Calculated properties

Calculations on orthorhombic Lu2 Pb1 S4 [Pnma, orthorhombic] with DFT (r2SCAN) yield a formation energy of -1.86 eV per atom.

With DFT (r2SCAN), we obtain for rhombohedral Ca1 Pb1 S2 [R-3m, rhombohedral] a formation energy of -1.54 eV per atom.

With DFT (r2SCAN), we obtain for orthorhombic Co1 Sc1 Si1 [Pnma, orthorhombic] a formation energy of -0.79 eV per atom.

With DFT (r2SCAN), we obtain for monoclinic Ag2 Bi1 Ho1 Te4 [Pm, monoclinic] a formation energy of -0.63 eV per atom.

With HSE06+D3, we obtain for orthorhombic Ga1 H6 N1 [Pmn2_1, orthorhombic] a formation energy of -0.17 eV per atom.

Calculations on LiUSiO5 [Cc] with DFT (r2SCAN) yield a formation energy of -3.13 eV per atom.

Calculations on rhombohedral Cu1 I1 La2 Ru1 [R3m, rhombohedral] with DFT (r2SCAN) yield a formation energy of -0.70 eV per atom.

Calculations on YBiCu2S4 [P3m1] with DFT (PBEsol) yield a formation energy of -0.86 eV per atom.

Calculations on monoclinic Lu3 Sc1 Te6 [C2/m, monoclinic] with DFT (r2SCAN) yield a formation energy of -1.52 eV per atom.

Calculations on cubic Cu1 Sb1 Se2 [F-43m, cubic] with DFT (r2SCAN) yield a formation energy of -0.10 eV per atom. In the lab, Cu1 Sb1 Se2 (Pnma) shows a formation enthalpy of -98.4 kJ/mol (at 298 K, by electromotive force measurements).

Calculations on monoclinic Ba2 O3 Pb1 [Cm, monoclinic] with r2SCAN+rVV10 yield a formation energy of -2.32 eV per atom.

With r2SCAN+rVV10, we obtain for trigonal Br3 Mn1 [P-31m, trigonal] a formation energy of -0.91 eV per atom.

With DFT (r2SCAN), we obtain for La2PtH4 [I4/mmm] a formation energy of -0.77 eV per atom.

With r2SCAN+D4, we obtain for half-Heusler TaIrGe a formation energy of -0.69 eV per atom.

With DFT (r2SCAN), we obtain for HfIr [Cmcm] a formation energy of -1.00 eV per atom. As measured, HfIr (phase not stated) has a formation enthalpy of -196.1 kJ/mol (crystal structure not reported).

Calculations on hexagonal H1 Pd1 [P6_3/mmc, hexagonal] with DFT (r2SCAN) yield a formation energy of -0.04 eV per atom.